Calculated properties

We ran DFT-PBEsol on PtLi8 (space group I4/mmm, tetragonal) and found that its E_f is -0.16 eV per atom. When Cd4ZnSe5 (space group R-3m, rhombohedral) is calculated with DFT-PBEsol, the E_f is -0.45 eV per atom. When RhCo2Ru2Al5 (space group P4/mmm, tetragonal) is calculated with DFT-PBEsol, the E_f is -0.71 eV per atom. We ran rev-vdW-DF2 on Cr2Te2ClI (space group Pmm2, orthorhombic) and found that its E_f is -0.48 eV per atom. We ran PET-OMat-S (machine-learned potential) on MgZn5Se6 (space group P-62m, hexagonal) and found that its E_f is -0.63 eV per atom. When MgLa3N (space group Pmmm) is calculated with DFT-r2SCAN, the E_f is -0.65 eV per atom. We ran DFT-PBEsol on ScPtPd2 (space group P4/mmm, tetragonal) and found that its E_f is -0.93 eV per atom. When Sr2Os4GeP3 (space group Amm2) is calculated with MACE-MPA-0 (machine-learned potential), the E_f is -0.57 eV per atom. When InGa2Se4 (space group P-42m, tetragonal) is calculated with MS2 (remark: doubtful: it includes the strain energy of another functional's geometry), the E_f is -0.46 eV per atom. We ran LAK on NbCu2Al (space group P6_3/mmc, hexagonal) (remark: doubtful: it includes the strain energy of another functional's geometry) and found that its E_f is -0.07 eV per atom. When Mn3As (space group Cmcm, orthorhombic) is calculated with MS-PBEl (remark: not the ground state; doubtful: it includes the strain energy of another functional's geometry), the E_f is -0.05 eV per atom. When Pb5Sn2S7 (space group Immm) is calculated with SOGGA (remark: doubtful: it includes the strain energy of another functional's geometry), the E_f is -0.49 eV per atom. We ran GAM on YGa2 (space group I41/amd) and found that its E_f is -0.45 eV per atom. Experiment gives YGa2 (P6/mmm) a formation enthalpy of -204.3 kJ/mol (powder, high-temperature direct synthesis calorimetry). When C4H9Cl2F3O3PSSb (space group P2_1/c, monoclinic) is calculated with HSE06+D3(BJ) (remark: doubtful: the cell isn't fully relaxed), the E_f is -0.78 eV per atom. We ran DFT-r2SCAN on Ga2Al5P7 (space group R3m, rhombohedral) and found that its E_f is -0.68 eV per atom. We ran SevenNet-0 (machine-learned potential) on Ca2Rh3Zn (space group R-3m, rhombohedral) and found that its E_f is -0.51 eV per atom.